Q: What does PBEsol give for the (0001) surface of CaMg2Sb2 in P-3m1 (7.5 Å film)?
A: The theoretical E_gap is 1.43 eV.

Q: What does HSE06@PBE give for NaO3Cl in P21/m?
A: The theoretical E_gap is 6.81 eV.

Q: What does HSE06@PBE give for a (110)-oriented 3C-SiC surface in No. 216 (10.8 Å slab, dangling bonds saturated with H)?
A: The theoretical E_gap is 2.75 eV.
In experiments on bulk SiC (3C, F-43m), the band gap is 2.39 eV (298 K).

Task: estimate the PBEsol result for the (100) surface of KCdSb in P4/nmm (9.6 Å film).
Answer: theoretical E_gap 0.44 eV

Q: What does PBE+D3(BJ) give for rock-salt NaCl in No. 225?
A: The theoretical E_gap is 5.20 eV.
As measured, it has a band gap of 8.75 eV (rock salt, mostly low-temperature values).

Task: estimate the r2SCAN result for the (110) surface of ZrPtGe in F-43m (4.3 Å film).
Answer: theoretical E_gap 0.22 eV

Task: estimate the PBEsol+D3(BJ) result for a sheet of Sb2S3 in C2/m (2 layers).
Answer: theoretical E_gap 0.97 eV
Measurements on bulk Sb2S3 (orthorhombic, Pnma) find a band gap of 1.72 eV (298 K, direct).

Q: What does LDA give for a (100)-oriented Sc₂S₂Se surface in No. 119 (thickness t = 7.6 Å)?
A: The theoretical E_gap is 0.45 eV.

Q: What does revPBE give for Ti₂SiGe in No. 65?
A: The theoretical E_gap is 0.00 eV.

Q: What does r2SCAN give for In₄ScAlAs₄N₂ in No. 156?
A: The theoretical E_gap is 0.00 eV.

Task: estimate the PBE result for a (010)-oriented Hf₂Zr₃C₂N₃ surface in No. 71 (thickness t = 6.8 Å).
Answer: theoretical E_gap 0.00 eV

Task: estimate the LDA result for Sr₂Ca₂SiGe in No. 31.
Answer: theoretical E_gap 0.32 eV

Q: What does r2SCAN give for a (001)-oriented rock-salt SrS surface (thickness t = 8.9 Å)?
A: The theoretical E_gap is 2.88 eV.
In the lab, bulk SrS (Fm-3m) shows a band gap of 4.32 eV (an indirect gap, at an unstated temperature).

Task: estimate the HSE06@PBE result for Ga₂Al₃P₄As in No. 8.
Answer: theoretical E_gap 2.21 eV

Q: What does HSE06 give for a (100)-oriented PbCdS₂ surface in No. 31 (thickness t = 5.8 Å)?
A: The theoretical E_gap is 1.40 eV.

Task: estimate the r²SCAN+D3(BJ) result for In₉Ga₃Se₉TeS₂ in No. 157.
Answer: theoretical E_gap 0.76 eV

Task: estimate the PBE result for a (100)-oriented In₂GaSb₃ surface in No. 119 (thickness t = 4.6 Å).
Answer: theoretical E_gap 0.75 eV

Q: What does LDA give for the (11-20) surface of HfSiC2 in R3m (9.8 Å film)?
A: The theoretical E_gap is 0.76 eV.

Task: estimate the PBE result for Al₄BAs₅ in No. 160.
Answer: theoretical E_gap 0.20 eV

Task: estimate the SCAN result for a 2D slab of CeZrO₂S₂ in No. 160 (1-layer-thick film).
Answer: theoretical E_gap 1.21 eV

Task: estimate the HSE06@PBE result for MgCd₃Se₂S₂ in No. 6.
Answer: theoretical E_gap 2.01 eV

Task: estimate the HSEsol result for berlinite (AlPO₄).
Answer: theoretical E_gap 7.51 eV
Experimentally, AlPO4 (phase not stated) has an optical gap of 8.1 eV.

Task: estimate the PBE result for a (100)-oriented Fe₅Ni surface in No. 65 (thickness t = 6.0 Å).
Answer: theoretical E_gap 0.00 eV

Task: estimate the RPBE result for a (010)-oriented Ge₂SSe surface in No. 8 (thickness t = 7.7 Å).
Answer: theoretical E_gap 0.86 eV
As measured, bulk Ge2SSe (alloy, Pnma) has a band gap of 1.28 eV (optical absorption).

Task: estimate the LDA result for the (111) surface of diamond-cubic Ge in Fd-3m (9.8 Å film, hydrogen-capped).
Answer: theoretical E_gap 0.47 eV

Task: estimate the HSE06@PBE result for a 2D slab of WSSe in No. 164 (N = 4 layers).
Answer: theoretical E_gap 1.30 eV
Measurements on WSSe (P3m1) find an optical gap of 1.84 eV (film, 1 layer, photoluminescence band centre).

Task: estimate the HSE06@PBE result for a sheet of W2SSe3 in Pmc21 (2 layers).
Answer: theoretical E_gap 1.73 eV

Q: What does PBE give for a (001)-oriented WMo₂ surface in No. 69 (thickness t = 6.6 Å)?
A: The theoretical E_gap is 0.00 eV.

Task: estimate the HSE06 result for tetragonal zircon BiVO₄ in No. 141.
Answer: theoretical E_gap 3.68 eV

Task: estimate the revPBE result for In₅As₃Sb₂ in No. 44.
Answer: theoretical E_gap 0.00 eV
In the lab, InAs0.6Sb0.4 (random alloy without CuPt ordering, F-43m) shows a band gap of 0.12 eV (film, 13 K, photoluminescence).

Q: What does HSE06 give for a (100)-oriented In₃PAsSb surface in No. 44 (thickness t = 6.5 Å)?
A: The theoretical E_gap is 0.58 eV.

Q: What does PBE give for a (100)-oriented LaCuOS surface in No. 129 (thickness t = 6.0 Å)?
A: The theoretical E_gap is 0.89 eV.
Experiment gives bulk LaCuOS (tetragonal, P4/nmm) a band gap of 3.14 eV (direct).